How well do first-principles methods describe Eu4Bi2O (I4/mmm)?

Lattice constant c
- calculated, DFT (PBEsol): 16.72 Å
- experiment: 17.367 Å

Lattice constant a
- calculated, DFT (PBEsol): 4.82 Å
- experiment: 4.954 Å